Computed values

trigonal ordered W<sub>0.5</sub>Mo<sub>0.5</sub>SeTe (P3m1, no. 156) by optB88-vdW => calculated min. direct gap 1.178 eV
L21-TiNi<sub>2</sub>Al by r²SCAN (remark: doubtful: it includes the strain energy of another functional's geometry) => formation energy per atom -0.63 eV per atom
hexagonal Mn<sub>5</sub>Ge<sub>3</sub> (P6<sub>3</sub>/mcm, no. 193), lattice parameters set to Mn<sub>5</sub>Si<sub>3</sub> values by PBE => mean distance to the closest neighbouring atom 2.387 Å, average distance from the Ge site to its 11 nearest neighbors 2.534 Å
TlI (thallium monoiodide), freestanding sheet, +6% in-plane biaxial strain by rev-vdW-DF2 (remark: without LO-TO splitting) => highest optical phonon frequency at Γ 96 cm^-1
orthorhombic TaV<sub>3</sub>O<sub>8</sub> (Cmmm, no. 65) by PBE => formation energy per atom -2.49 eV per atom
trigonal Ni<sub>2</sub>PBr (P3m1, no. 156), lattice parameters set to Ni<sub>2</sub>PCl values by PBE => density of states within about 0.2 eV of the Fermi energy 0.884 states/eV per atom, ⟨v<sub>F</sub>⟩ 1.920 10⁵ m/s, electron spin polarization in an energy window around E<sub>F</sub> -50.33 %, maximum spin magnetic moment on a single atom 0.635 Bohr magnetons
cubic CaIn<sub>2</sub> (Fd-3m, no. 227) by LDA => density of states within about 0.2 eV of the Fermi energy 0.501 states/eV per atom
monoclinic HfZr<sub>2</sub>MoC<sub>2</sub>N<sub>2</sub> (Cm, no. 8), under biaxial strain of +1.5% in the (001) plane by PBEsol => calculated band gap 0.00 eV
trigonal Pt<sub>2</sub>Al<sub>3</sub> (P-3m1, no. 164) by MEAM (force field) (remark: without LO-TO splitting) => highest optical phonon frequency at Γ 457 cm^-1
β-tungsten monoboride, -0.75% [001] uniaxial strain by PBE => density of states within about 0.2 eV of the Fermi energy 0.416 states/eV per atom, ⟨v<sub>F</sub>⟩ 6.529 10⁵ m/s, E(ε) − E(0) 0.761 meV atom⁻¹, axial stress under uniaxial loading (tensile positive) -2.903 GPa
triclinic Cd<sub>2</sub>B<sub>2</sub>O<sub>5</sub> (cadmium pyroborate) (P-1, no. 2), under biaxial strain of +1% in the (010) plane by PBE => cell length a 3.560 Å, b-axis lattice constant 6.403 Å, lattice parameter c 10.18 Å, crystal density 4.873 g/cm^3, mean distance to the closest neighbouring atom 1.569 Å, distance from cadmium to the closest atom in its first coordination shell 2.240 Å; vs observed: Cd2B2O5 (P-1): a = 3.449, b = 6.36, c = 9.95 Å (X-ray structure determination, on the paper's own axes)
monoclinic GeSi<sub>2</sub>O<sub>6</sub> (C2, no. 5) by PBE (remark: doubtful) => harmonic mean of the directional hole effective masses 3.405 m_0
cubic PbNi<sub>3</sub>Sn<sub>4</sub>O<sub>12</sub> (Im-3, no. 204) by PBE+U => cell length a 7.832 Å
rhombohedral ordered CdAl<sub>0.5</sub>In<sub>1.5</sub>O<sub>4</sub> (R-3m, no. 166), under biaxial strain of +3.6% in the (0001) plane by PBE (remark: doubtful) => harmonic mean of the directional hole effective masses 1.854 m_0, E(ε) − E(0) 25.37 meV atom⁻¹
orthorhombic ordered GaP<sub>0.5</sub>As<sub>0.25</sub>Sb<sub>0.25</sub> (Pmm2, no. 25), (100)-plane biaxial strain: +2%, cell clamped out of plane by r²SCAN0 => calculated min. direct gap 1.581 eV
InF3 (Pm-3m), -2% biaxial strain in the (110) plane by PBE (remark: doubtful) => harmonic mean of the directional hole effective masses 2.946 m_0
InGa2P3 (P3m1), -1% uniaxial strain along [0001] by PBEsol => E(ε) − E(0) 0.960 meV atom⁻¹, axial stress under uniaxial loading (tensile positive) -1.410 GPa
tetragonal Ca<sub>2</sub>TaSnO<sub>6</sub> (P4/mmm, no. 123) by r²SCAN => average volume per atom 13.0 Å^3/atom
Y2SiWO8 (I-4), +1% uniaxial strain along [001] by HSE06@PBE => calculated band gap 4.72 eV
rhombohedral ordered Cd<sub>0.5</sub>Zn<sub>0.5</sub>Se (R-3m, no. 166) by PBEsol => calculated band gap 0.00 eV; vs observed: Cd0.5Zn0.5Se (alloy, F-43m): band gap = 2.1 eV (experimental value quoted from Adachi's 2009 compilation)
trigonal Ga<sub>3</sub>NAs<sub>2</sub> (P3m1, no. 156) by PBEsol => average volume per atom 18.8 Å^3/atom
TaWSe4 (C2/m) by TPSS (remark: doubtful) => density of states within about 0.4 eV of the Fermi energy 0.444 states/eV per atom
cubic BaCo<sub>3</sub>Ir<sub>4</sub>O<sub>12</sub> (Im-3, no. 204) by r²SCAN => magnetic moment 0.25 μ_B/atom
rhombohedral ordered Ga<sub>0.5</sub>In<sub>0.5</sub>N (R-3m, no. 166) by PBE => lowest zone-centre optic mode frequency (negative when imaginary) 118.3 cm^-1
rhombohedral TiNbC (R3m, no. 160) by r²SCAN => density of states within about 0.2 eV of the Fermi energy 0.701 states/eV per atom, ⟨v<sub>F</sub>⟩ 3.472 10⁵ m/s
cubic RuFe (Pm-3m, no. 221) by PBE => θ<sub>D</sub> from elastic constants 433.1 K
cementite-type tricobalt carbide, -3.6% [100] uniaxial strain by LDA => density of states within about 0.4 eV of the Fermi energy 1.170 states/eV per atom, electron spin polarization in an energy window around E<sub>F</sub> -40.55 %, maximum spin magnetic moment on a single atom 0.908 Bohr magnetons
rhombohedral PtPdSi<sub>4</sub> (R-3m, no. 166) by PET-OMat-S (machine-learned potential) (remark: without LO-TO splitting) => highest optical phonon frequency at Γ 323 cm^-1
tetragonal LiCuZr<sub>4</sub>Sb<sub>6</sub> (I-42m, no. 121), -1% [110] uniaxial strain by PBEsol => strain averaged over the two transverse directions 0.376 %
rhombohedral BiSbS<sub>3</sub> (R3m, no. 160) by LDA => elastic stiffness constant C<sub>44</sub> 40.47 GPa
monoclinic MgLa<sub>2</sub>TiO<sub>6</sub> (P2<sub>1</sub>/c, no. 14), +1% [100] uniaxial strain by HSE06 => calculated band gap 4.79 eV
trigonal Pt<sub>3</sub>SSe<sub>5</sub> (P3m1, no. 156) by HSE06 => calculated band gap 0.00 eV